Simulation summary

compound, symmetry, system, theory, remark, largest atomic spin magnetic moment [μB], experiment
CoZrO3, R3c, on the lattice of MnZrO3, DFT-PBE, -, 2.445, -
hexagonal ZrVS4 (zirconium vanadium sulfide), No. 187, on the lattice of ZrMoS4, DFT (r2SCAN), -, 1.130, -
orthorhombic Mn5GeSi2, No. 38, -, DFT-PBE, -, 2.940, -
trigonal Ba6IrMn5O18 (barium iridium manganese oxide), No. 156, -, DFT (r2SCAN), -, 3.630, -
hexagonal MoReTe4 (molybdenum rhenium telluride), No. 187, -, r2SCAN+rVV10, doubtful, 1.004, -
hexagonal FeS (iron sulfide), No. 194, -, DFT-PBE, doubtful, 0.192, FeS (P-62c): ordered moment = 3.21 μB (for Fe)
tetragonal VNbO4 (vanadium niobium oxide), No. 119, spins alternating (101) planes, DFT-PBE, -, 1.292, -
monoclinic CdMnSe2 (cadmium manganese selenide), No. 8, +1.5% uniaxial strain along [001], DFT (r2SCAN), -, 4.231, -